## Zr4CoGa12 (Im-3m)
r²SCAN results
remark: metallic, and in good metals electrons carry most of the heat
Pugh's ductility index (B/G): 2.00
longitudinal speed of sound: 5.06 km/s
transverse sound velocity: 2.77 km/s
average sound speed v_avg: 3.09 km/s
Debye temperature θD: 362 K
theoretical minimum κL: 0.91 W/(m K)

## Nb3VC2P2 (P3m1)
r²SCAN results
reflectivity (450 nm): 48 %
reflectivity (550 nm): 50 %
reflectivity (633 nm): 54 %
reflectivity (650 nm): 54 %

## SrPuIrO6 (P-31c)
r²SCAN results
energy offset ΔE to the next same-spin valence band: 0.01 eV

## Sc4Cd3Al (P4/mmm)
r²SCAN results
400–700 nm absorption cross section per volume of a sphere in water in the small-particle limit: 20 μm²/μm³
700–1350 nm absorption cross section per volume of a sphere in water in the small-particle limit: 5.0 μm²/μm³

## Pd2SnO6 (C2/m)
r2SCAN+rVV10 results
hole DOS effective mass: 5.1 m₀
effective DOS Nv (T = 300 K): 2.9e+20 cm⁻³
splitting of the top two valence bands: 0.33 eV

## PbF2 (Fm-3m)
r²SCAN results
V/N: 17.3 Å3/atom
experiment: volume 18.02 Å³/atom (diffraction)

## Sr2FeTiO6 (Fm-3m)
r2SCAN+U results
closest Fe–O contact distance: 1.94 Å
closest Ti–O contact distance: 1.95 Å
closest Sr–O contact distance: 2.75 Å

## Ba2Ag3In2 (Cmcm)
r²SCAN results
average QTAIM atomic volume of Ba: 29.1 Å^3
average QTAIM atomic volume of Ag: 29.2 Å^3
average QTAIM atomic volume of In: 28.2 Å^3

## Ra(OH)2·H2O (Pmc21)
r2SCAN+rVV10 shifted to the HSE06 gap results
real part of the refractive index for E ∥ a at 589 nm: 1.68
refractive index for 589 nm light polarised parallel to the b-axis: 1.66
RI at 589 nm (along c): 1.65

## cesium tetradecahydrononaborate (P-1)
r²SCAN results
energy above hull (E_hull): 71 meV/atom
E_coh per atom: 3.90 eV/atom
volumetric mass density: 1.68 g/cm^3

## Y6GaTe3S2 (C2/m)
r2SCAN+rVV10 results
reflectivity (450 nm): 28 %
reflectivity (550 nm): 31 %
reflectivity (633 nm): 35 %
reflectivity (650 nm): 37 %

## KH2C10O8S4 (P-1)
r²SCAN results
H 1s projected DOS at the Fermi level (states/eV per H atom): 0.00
C 2p projected DOS at the Fermi level (states/eV per C atom): 0.084
O 2p projected DOS at the Fermi level (states/eV per O atom): 0.010
S 3p projected DOS at the Fermi level (states/eV per S atom): 0.38

## Ni8PdPt6 (C2/m)
r²SCAN results
ρλ along the worst axis: 12.4 ×10⁻¹⁶ Ω m²
spin polarisation of the current: 52 %

## AcThTe6 (Amm2)
r2SCAN+rVV10 results
average QTAIM atomic volume of Ac: 25.3 Å^3
average QTAIM atomic volume of Th: 23.2 Å^3
average QTAIM atomic volume of Te: 35.8 Å^3

## Ca2Nb3O8 (C2/m)
HSE results
largest magnitude of the magnetisation integrated over one Nb-centred atomic sphere: 0.41 μ_B

## HfCu2 (P6/mmm)
r²SCAN results
modulus of the copper nuclear quadrupole coupling e²Qq/h: 35.2 MHz
frequency of the uppermost Cu NQR line: 17.6 MHz

## YFe2Br8 (Cm)
HSE results
calculated smallest direct band-gap energy Eg,dir: 1.70 eV

## Ba2Au3ZnBi4 (P-4m2)
r2SCAN+rVV10 results
ρλ along the worst axis: 144 ×10⁻¹⁶ Ω m²

## Ca5In4Ga (P4/mmm)
r²SCAN results
per-atom electron population of the occupied In(5s) states: 1.6
centre of gravity of the occupied In 5s states with respect to the Fermi energy: -5.30 eV
per-atom electron population of the occupied In(5p) states: 2.7
centre of gravity of the occupied In 5p states with respect to the Fermi energy: -1.59 eV
per-atom electron population of the occupied Ga(4s) states: 1.6
centre of gravity of the occupied Ga 4s states with respect to the Fermi energy: -5.83 eV

## Cs4SnO4 (P21/c)
r2SCAN+rVV10 results
splitting of the top two valence bands: 0.00 eV

## ScAlSi2 (I-4m2)
r²SCAN results
ΔHf: -0.32 eV/atom

## Ni4Pt3Zn (C2)
r²SCAN results
zinc electric field gradient (Vzz): 1.78 ×10²¹ V/m²
ηQ(Zn): 0.76
modulus of the zinc nuclear quadrupole coupling e²Qq/h: 5.24 MHz
frequency of the uppermost Zn NQR line: 1.44 MHz

## BaSrYWO6 (P-1)
r2SCAN+U results
11 component of the elastic stiffness tensor in Voigt notation: 230 GPa
12 component of the elastic stiffness tensor in Voigt notation: 119 GPa
13 component of the elastic stiffness tensor in Voigt notation: 83.2 GPa
22 component of the elastic stiffness tensor in Voigt notation: 227 GPa
23 component of the elastic stiffness tensor in Voigt notation: 102 GPa
33 component of the elastic stiffness tensor in Voigt notation: 242 GPa

## ordered W0.5Mo0.5O3 (P21/c)
r²SCAN results
bulk modulus B: 47 GPa